Compound, Space group, System, Method, Remark, Result, measured
BeCd2ZnSe4, Pm, -, PBE+D3, -, hole conductivity effective mass (directional harmonic mean) 0.277 m_0, -
SrIn2, P6/mmm, -, DFT (LDA), doubtful: it relaxed to a cell whose proportions differ from the given one's by over 8%, density of electronic states g(E) within roughly 0.2 eV on either side of the Fermi level 0.487 states/eV per atom; average vF 7.477 10⁵ m/s; Voigt–Reuss–Hill shear modulus 25.77 GPa; E_VRH 63.61 GPa; C11 93.64 GPa; C12 30.45 GPa, -
β-Ga2O3, C2/m, +4.5% uniaxial strain along [100], GFN1-xTB (tight binding), -, strain energy per atom 6.284 meV/atom; axial stress under uniaxial loading (tensile positive) 3.640 GPa, -
WSeS, P-6m2, -0.75% uniaxial strain along [11-20], GFN1-xTB (tight binding), doubtful, average electron effective mass 0.81 m_0, -
cubic CdTe, -, -, hybrid DFT (HSE06), -, theoretical E_gap 1.17 eV, "band gap 1.5 eV (zinc blende, 300 K, photoreflectance)"
tetragonal PbTiO3, -, -, SevenNet-l3i5 (machine-learned potential), doubtful: it relaxed to a cell whose proportions differ from the given one's by over 8%, ΔE relative to Pm-3m -42.33 meV/atom, -
1T-HfSe2, -, +1.5% shear strain between [11-20] and [0001], GW (G0W0@PBE), -, theoretical E_gap 0.91 eV, "unstrained HfSe2 (CdI2 type, P-3m1): band gap 1.13 eV (indirect, optical absorption)"
CoAgAl2, P4/mmm, -1.2% biaxial strain in the (001) plane, DFT-PBEsol, -, density of electronic states g(E) within roughly 0.2 eV on either side of the Fermi level 0.359 states/eV per atom; average vF 6.294 10⁵ m/s; spin polarization near EF 12.23 %; max. atomic spin moment ms 0.479 μ_B; strain energy per atom 1.725 meV/atom; ⟨σ∥⟩ (tension positive) -1.530 GPa, -